Simulation summary

Cu3Au-type TiZn3, -1% uniaxial strain along [110] by DFT-LDA → volume 13.8 Å³ per atom [measured: unstrained TiZn3 (Pm-3m): volume = 15.20 Å³/atom (diffraction)]
HgSeSnTe, 2D form, +1.5% biaxial strain in its plane by DFT-LDA → computed smallest direct gap 0.502 eV